Computed values

Task: estimate the AM05 result for CdSSeZn in P-4m2, No. 115.
Answer: calculated VBM–CBM gap 1.14 eV
In the lab, Cd0.5Zn0.5S0.5Se0.5 (wurtzite, P63mc) shows a band gap of 2.45 eV (film, 300 K, optical transmission).

Q: What does mBEEF give for lutetium vanadate (LuVO₄) in I4₁/a, No. 88 (lattice fixed to that of ScVO₄)?
A: The calculated VBM–CBM gap is 2.97 eV.
In experiments on unstrained LuVO4 (I41/amd), the band gap is 3.8 eV (single crystal).

Task: estimate the GW (G₀W₀@HSE06) result for HfPtS₂Se₂ in C2/m, No. 12.
Answer: calculated VBM–CBM gap 1.35 eV

Q: What does r2SCAN+D3(BJ) give for VTaCSe2 in P3m1 (+1.5% biaxial strain in the (11-20) plane, other dimensions held)?
A: The calculated VBM–CBM gap is 0.00 eV.